YAgAl [Pnma, orthorhombic]; BLYP; calculated band gap 0.00 eV
C8H6BrN3O2 [P-1, triclinic], +2.4% equibiaxial strain in (001); r²SCAN+D3(BJ); calculated band gap 3.00 eV
C2H8MnN2O4Te2 [P21/c], at 8 GPa; HSE; calculated band gap 2.48 eV
Ru3CuPtNi7 [Pmmm], on the lattice of Fe3CuPtNi7; BEEF-vdW; calculated band gap 0.00 eV
Cu3AsS4 [Pmn2_1, orthorhombic]; r²SCAN; calculated band gap 0.21 eV; vs measured: band gap 1.24 eV
SnSiGe2 [Pmc2_1, orthorhombic]; HSE; calculated band gap 0.38 eV
CrMn2Br6 [C2/m]; B1WC; calculated band gap 2.25 eV
MgCuZn2O4 [I-42m, tetragonal]; r²SCAN; calculated band gap 0.00 eV
Ce2Ru2Al2C [C2/m, monoclinic], uniaxial [100] strain of -1.5%, laterally clamped; GGA-PBEsol; calculated band gap 0.00 eV
C6H12N2O8 [P-1, triclinic]; r²SCAN; calculated band gap 4.02 eV
C2H3AuClN [P2_1/m, monoclinic]; DD-PBE0; calculated band gap 5.41 eV
Cr2S3Se [P3m1]; rev-vdW-DF2; calculated band gap 0.24 eV
AlGaS2Se [Cmc21], +0.8% biaxial strain in the (010) plane; PBEsol+D3(BJ); calculated band gap 2.18 eV
Sn2SBr2 [R-3m, rhombohedral]; GW (G0W0@HSE06); calculated band gap 1.51 eV
Nb3Au [Pm-3n, cubic], biaxially strained by -3.6% in the (001) plane, cell otherwise fixed; BEEF-vdW; calculated band gap 0.00 eV; vs measured: unstrained Nb3Au (A15, Pm-3n): band gap 0 eV (a metal, no gap)
RbCl [R3m, rhombohedral]; r²SCAN; calculated band gap 5.40 eV; vs measured: RbCl (rocksalt, Fm-3m): band gap 8.2 eV (80 K, direct, Γ15(3/2)-Γ1 interband threshold, optical absorption)